First-principles data

Q: What does r²SCAN give for MoW2S9 in Cmmm (at p = 3 GPa)?
A: The electronic density of states near the Fermi level (within about 0.4 eV) is 0.547 states/eV per atom.

Task: estimate the PBE+D3(BJ) result for WMoTe4 in Pm (under biaxial strain of +1% in the (001) plane).
Answer: electronic density of states near the Fermi level (within about 0.4 eV) 0.341 states/eV per atom, strain energy 2.308 meV/atom and average in-plane stress (tensile positive) 1.600 GPa

Task: estimate the PET-OMat-S (machine-learned potential) result for Cd2SeTe in P3m1.
Answer: bulk elastic modulus 39 GPa

Q: What does LDA give for ScSb3Se3Te3 in Cm?
A: The calculated E_g^dir is 0.570 eV.

Q: What does r²SCAN give for α-Ga2O3 ((0001) in-plane biaxial strain of +2.4%, no out-of-plane cell relaxation)?
A: The strain energy is 20.12 meV/atom and the average in-plane stress (tensile positive) is 13.02 GPa.

Q: What does rSCAN give for NbMo in Pm-3m?
A: The electronic density of states near the Fermi level (within about 0.2 eV) is 0.568 states/eV per atom and the mean Fermi velocity ⟨v_F⟩ is 8.612 10⁵ m/s.

Task: estimate the GLLB-SC result for HfWO5 in I4mm.
Answer: calculated E_g^dir 3.446 eV

Q: What does PET-OMat-S (machine-learned potential) give for SiGe in Cm?
A: The volume is 21.9 Å^3/atom.

Task: estimate the GGA-PBE result for ceria (CeO2) (-2% uniaxial strain parallel to [110]).
Answer: lowest Γ-point phonon frequency excluding acoustic modes (imaginary reported as negative) 252.3 cm^-1

Task: estimate the r2SCAN+D3(BJ) result for TaV2ReS8 in P2/m.
Answer: electronic density of states near the Fermi level (within about 0.4 eV) 0.561 states/eV per atom

Task: estimate the GGA-PBE result for B2NP in R3m (remark: doubtful: the gap is so narrow that the bands may be inverted).
Answer: hole eff. mass (directional harmonic avg.) 0.299 m0

Task: estimate the MACE-MPA-0 (machine-learned potential) result for YSc2In2N5 in Cm.
Answer: lowest Γ-point phonon frequency excluding acoustic modes (imaginary reported as negative) 105.1 cm^-1

Q: What does GGA-PBE give for YLiOSe in P3m1?
A: The calculated bandgap is 1.50 eV.

Q: What does r²SCAN give for RuIrO4 in Cmmm ((100) in-plane biaxial strain of -2.25%, no out-of-plane cell relaxation)?
A: The average nearest-neighbor distance is 1.924 Å, the distance from ruthenium to the closest atom in its first coordination shell is 1.928 Å and the distance from Ru to its farthest first-shell neighbor is 1.944 Å.

Q: What does PET-OMat-S (machine-learned potential) give for Sc2Ni2SnS in R3m?
A: The ΔE_f is -0.76 eV per atom.

Q: What does rigid-ion Morse (force field) give for GeZrO4 in P21/m (+1% uniaxial strain parallel to [010]) (remark: doubtful: it relaxed to a cell whose proportions differ from the given one's by over 8%)?
A: The strain energy is 0.858 meV/atom and the axial stress under uniaxial loading (tensile positive) is 2.378 GPa.

Q: What does r²SCAN give for TaNbO5 in Pm?
A: The volume is 13.8 Å^3/atom.

Task: estimate the GGA-PBE result for Zr2GeSiO8 in I-4 (under biaxial strain of +2% in the (100) plane).
Answer: unit-cell edge length c 10.88 Å, density 5.333 g cm⁻³, average nearest-neighbor distance 1.805 Å, distance from zirconium to the closest atom in its first coordination shell 2.117 Å, distance from Zr to its farthest first-shell neighbor 2.427 Å and ε_⊥ (normal to the (100) plane) -1.621 %

Task: estimate the PET-OMat-S (machine-learned potential) result for BaTeF6 in Fdd2 (+2% uniaxial strain along [010], other dimensions held).
Answer: strain energy 1.123 meV/atom and axial stress under uniaxial loading (tensile positive) 0.990 GPa

Q: What does LDA give for a sheet of YZrCl2 (+1.2% biaxial strain in its plane) (remark: doubtful)?
A: The E_vac − E_F is 5.09 eV.

Q: What does PBE+D3(BJ) give for BiTe in P-3m1 (+1.5% shear strain between [0001] and [1-100])?
A: The average nearest-neighbor distance is 3.090 Å, the distance from bismuth to the closest atom in its first coordination shell is 3.055 Å and the distance from Bi to its farthest first-shell neighbor is 3.253 Å.

Q: What does MACE-MPA-0 (machine-learned potential) give for Cd4SSeTe2 in Pm?
A: The Voigt–Reuss–Hill shear modulus is 13.67 GPa, the Young's modulus E in the Hill approximation is 36.64 GPa, the Poisson's ratio (Voigt–Reuss–Hill average) is 0.341, the longitudinal wave speed c_L in a polycrystal is 3.274 km/s, the isotropic aggregate V_S is 1.610 km/s and the θ_D^el is 169.3 K.

When AlN (F-43m) is measured, the smallest direct gap is 5.93 eV (film, spectroscopic ellipsometry).
Q: What does PBEsol+D3 give for AlN in P63/mmc (+0.75% uniaxial strain along [11-20])?
A: The calculated E_g^dir is 5.050 eV.

Q: What does optB88-vdW give for NbCrAlC in P-6m2 (under biaxial strain of +2.4% in the (11-20) plane)?
A: The electronic density of states near the Fermi level (within about 0.2 eV) is 0.758 states/eV per atom, the strain energy is 15.61 meV/atom and the average in-plane stress (tensile positive) is 7.709 GPa.